1. L21 TiCu2Al, (001) in-plane biaxial strain of +0.8%: HSE V/N 13.6 A^3/atom [experimental value: unstrained TiCu2Al (Fm-3m): volume = 13.66 Å³/atom (diffraction)]
2. cubic BeO in No. 223: r²SCANh calculated lowest direct band-gap energy E_dir 6.687 eV [experimental value: BeO (P63mc): band gap = 10.5 eV (300 K, average over anisotropy)]
3. tetragonal LaCoNiAs2 in No. 119: PBEsol+DMFT largest persistent d-electron local moment in the paramagnet 0.463 Bohr magnetons, max. d-shell μ_inst 1.423 Bohr magnetons, ratio of the quasiparticle effective mass to the band mass 1.604
4. cubic VRuIrGa in No. 216: GGA-PBEsol V/N 13.4 A^3/atom
5. monoclinic Si5GeP6 in No. 8: rVV10 (remark: doubtful: the gap is so narrow that the bands may be inverted) effective mass of electrons 0.27 m₀
6. cubic Mg3Y in No. 221: PET-OMAD-S (machine-learned potential) (remark: without LO-TO splitting) highest Γ-point phonon frequency 219 cm^-1
7. trigonal MgBe2As2 in No. 164: B1WC V/N 15.6 A^3/atom
8. tetragonal La4Co2Zn2BC in No. 139: MACE-MPA-0 (machine-learned potential) E_form -0.22 eV per atom